formula	symmetry	case	experiment	functional	remark	result
Ra2LaSbO6	R-3	on the lattice of Ra2LaBiO6	-	r2SCAN	doubtful	calculated smallest direct gap 4.072 eV
tetragonal TaPd₂Ni	P4/mmm, #123	-2.4% (001) biaxial strain	-	vdW-DF2	-	density of states within about 0.2 eV of the Fermi level 1.827 states/eV per atom; mean Fermi velocity 1.515 10⁵ m/s; spin polarisation near the Fermi level 21.77 %; largest spin moment on one atom 0.248 μB; energy relative to the unstrained cell 13.85 meV/atom; mean in-plane stress, positive in tension -6.004 GPa
tetragonal Ti₃ReNi₂	P4/mmm, #123	-3% uniaxial deformation along [100]	-	PBEsol	-	density of states within about 0.2 eV of the Fermi level 1.009 states/eV per atom; uniaxial stress, positive in tension -6.586 GPa
tetragonal Ca₂AuMg	P4/mmm, #123	-	-	rev-vdW-DF2	-	calculated band gap 0.0 eV
rhombohedral Sc₃In₃GaN₇	R3m, #160	+0.5% (0001) biaxial strain	-	HSE03	-	calculated band gap 1.5 eV
tetragonal Sc₂AsSe	P4/mmm, #123	-	-	r2SCAN	-	density of states within about 0.2 eV of the Fermi level 0.395 states/eV per atom; mean Fermi velocity 6.260 10⁵ m/s; Drude plasma energy (mean over directions) 4.635 eV; Drude plasma energy (in the basal plane) 4.598 eV; Drude plasma energy (along c) 4.708 eV; resistivity times mean free path, ρλ (mean over directions) 15.64 10⁻¹⁶ Ω m²
tetragonal TiW	P4/nmm, #129	-	-	LDA	-	volume 15 Å³ per atom
orthorhombic Ba₂Zn₃Ga	Pmm2, #25	-	-	r2SCAN	doubtful: it relaxed to a cell whose proportions differ from the given one's by over 8%; without LO-TO splitting	highest zone-center phonon frequency 179 cm⁻¹
tetragonal LaCr₂Si₂C	P4/mmm, #123	-	a = 4.063, c = 5.43 Å (polycrystal, powder XRD)	r2SCAN	-	lattice constant a 4.001 Å; lattice constant c 5.435 Å; density 5.938 g/cm³; mean distance to the nearest neighbour 2.269 Å; mean distance from Si to its 14 nearest neighbours 2.881 Å
15R-ZnS	-	-0.8% (0001) biaxial strain	unstrained ZnS (15-layer polytype, R3m): volume = 19.85 Å³/atom (diffraction)	AM05+U	-	volume 19 Å³ per atom
trigonal Ti₂ZrS₄Se₂	P3m1, #156	using the Hf₂ZrS₄Se₂ cell parameters	-	HSE12	-	calculated smallest direct gap 1.165 eV
triclinic Cs₂SeSO₅	P1, #1	-	-	PBEsol	-	formation energy -1.5 eV per atom